Be2SiC2 (P-4m2) was studied in G0W0@r²SCAN, where its computed least direct gap by G0W0 with spin-orbit coupling equals 2.04 eV and its computed excess of the least direct gap over the band gap by G0W0 with spin-orbit coupling equals 0.24 eV.
BaPt4P6 (R-3) was studied in r2SCAN, where its density equals 9.33 g/cm³, its energy above competing phases equals 39 meV/atom and its cohesive energy equals 4.97 eV/atom.
Within HSE06, MgBe2P2O8 (P-3c1, No. 165) is found to have a computed least direct gap of 7.86 eV.
Within r2SCAN, Ba8Bi5Mg3O24 (Pm-3m) is found to have a shear modulus of 73 GPa and a Young's modulus of 180 GPa.
Within the study of a defect (r²SCAN+rVV10, against HSE06's band edges), an interstitial hydrogen atom in Nb3TeI7 (P3m1, No. 156) is found to have a defect's formation energy in mid-gap, under the growth that favours it of 1.32 eV and a formation energy of interstitial H⁺ at the valence-band top of 0.46 eV.
Within r2SCAN, V3RhO9 (P63/mmc, No. 194) is found to have a density of 2.61 g/cm³, an energy above competing phases of 16 meV/atom and a cohesive energy of 5.64 eV/atom.
the Ti3La2Rb2O10(001) surface (I4/mmm, No. 139) was studied in r²SCAN+U+rVV10, where its ionization potential equals 3.6 eV.
Within r²SCANh, Cd8PbAg16Ge7S32 (P1, No. 1) is found to have an energy of formation of -0.5 eV per atom.
Within r2SCAN, Ba4Ge3O10 (C2/c, No. 15) is found to have an energy of formation of -2.5 eV per atom.
the CrAlBeO4(001) surface (P4122, No. 91) was studied in r2SCAN, where its surface energy equals 1.7 J/m².
The (01-12) surface of Cr3MoO6 (R3) was studied in r²SCAN+U, where its surface energy equals 1.6 J/m².
Within r2SCAN, tantalum(III) nitride (P-6, No. 174) is found to have a volume of 11 Å³ per atom. When TaN (P6/mmm) is measured, the volume is 11.31 Å³/atom (diffraction).
Zr5N6 (R-3m, No. 166) was studied in PBEsol, where its density equals 6.28 g/cm³, its energy above competing phases equals 127 meV/atom and its states at Fermi level equals 0.20 per eV per atom.
The (121) surface of CoScO3 (Pnma) (slab: large) was studied in the study of adsorption in HSE06 (starting from r²SCAN's structures), where its adsorption energy of CO by HSE06 equals -1.50 eV.
the Bi2SnCd(112) surface (I-42d, No. 122) was studied in r²SCAN+rVV10, where its surface energy equals 0.5 J/m².
Within r2SCAN, MgSb2S4 (C2/m, No. 12) is found to have a net moment of 0.0 μB per atom.
the Sn2Zr(311) surface (Fddd, No. 70) was studied in r2SCAN (remark: on (311), next to Sn and Zr), where its energy of H2's fragments side by side in r2SCAN equals -0.02 eV.
ThSi2N4 (Pnma) was studied in r2SCAN, where its volume equals 11 Å³ per atom.
the NaCl-type manganese mononitride(100) surface (slab: large) was studied in r2SCAN, where its adsorption energy of H by r2SCAN equals -0.24 eV, its adsorption energy of S by r2SCAN equals 0.44 eV and its adsorption energy of H less that of S by r2SCAN equals -0.68 eV.
Within r2SCAN, Pd3Li2B (P4332, No. 212) is found to have a density of 7.35 g/cm³, an energy above competing phases of -62 meV/atom, a cohesive energy of 4.05 eV/atom and a states at Fermi level of 0.38 per eV per atom.
Al2Ru3Si (Cmmm, No. 65) was studied in r2SCAN, where its bulk modulus equals 242 GPa.
Zr2MgLi2N4 (R-3m, No. 166) was studied in r2SCAN, where its computed band gap equals 1.8 eV.
Within r2SCAN, RhCuAl2 (Cmme) is found to have a volume of 13 Å³ per atom.
Within r2SCAN, Ga2Co5C (Cmmm, No. 65) is found to have a computed band gap of 0.0 eV.
V8Hf3TlO24 (P1, No. 1) was studied in HSE06, where its largest atomic moment equals 0.72 μB and its magnetisation equals 0.11 T.
Mg32CrV7O40 (P2/m) was studied in r²SCANh (remark: the magnetic order is undecided), where its net moment equals 0.0 μB per atom.
the beta-mercury(II) chromate(112) surface (slab: large) was studied in r2SCAN, where its adsorption energy of H2O by the try's functional equals -0.66 eV, its adsorption energy of NH3 by the try's functional equals -1.14 eV and its adsorption energy of H2O less that of NH3 by the try's functional equals 0.49 eV.
Mo2RbO6 (Cmmm, No. 65) was studied in r2SCAN, where its energy of formation equals -2.2 eV per atom.
Within r2SCAN, Ge2NbN2 (P63/mmc) is found to have a net moment of 0.0 μB per atom.
Zr5Ge4 (P21/c) was studied in r2SCAN, where its volume equals 19 Å³ per atom.
NbTaZnO6 (Cm, No. 8) was studied in r2SCAN, where its net moment equals 0.0 μB per atom.
Y2Nb2O7 (I41md) was studied in r2SCAN, where its energy of formation equals -3.3 eV per atom.